Calculated properties

GGA-PBEsol predicts that In4BiSb2Se (I-42m) has a formation energy per atom of -0.07 eV/atom.
DFT-LDA predicts that Nb (columbium) (Fddd, No. 70) (biaxially strained by -0.75% in the (010) plane) has a volume per atom of 17.3 A^3/atom. In experiments on unstrained Nb (Im-3m), the volume is 18.56 Å³/atom (diffraction).